First-principles data

- InAuBaSb [#63]: r2SCAN+rVV10 cell volume per atom 28.9 A^3/atom
- 2H-niobium diselenide: r2SCAN+D4 cell volume per atom 22.6 A^3/atom; vs expt.: volume = 21.44 Å³/atom (diffraction)
- Mg(OH)F [Pnma]: r2SCAN+rVV10 cell volume per atom 8.8 A^3/atom; vs expt.: volume = 9.10 Å³/atom (diffraction)
- ReNb$_3$Cs$_2$O$_{12}$ [#160], NSP calculation: r2SCAN cell volume per atom 16.0 A^3/atom
- Be$_3$Ni$_2$Zr [#191]: r2SCAN cell volume per atom 11.2 A^3/atom
- Ir$_2$MgB$_2$ [#129]: r2SCAN cell volume per atom 12.2 A^3/atom
- LBO (lithium triborate) [#33]: r2SCAN cell volume per atom 8.9 A^3/atom; vs expt.: volume = 9.06 Å³/atom (298 K, diffraction)
- BeLi$_4$P$_2$ [#115]: HSE06 cell volume per atom 12.5 A^3/atom
- Ti$_{11}$Li$_4$B$_6$O$_{12}$ [#157]: r2SCAN cell volume per atom 9.0 A^3/atom
- Hg$_4$Ca$_3$Te [#166]: r2SCAN cell volume per atom 27.7 A^3/atom
- TiZnHo$_2$O$_6$ [#26]: r2SCAN cell volume per atom 12.6 A^3/atom
- SrPd3H2 [R-3m]: r2SCAN cell volume per atom 14.2 A^3/atom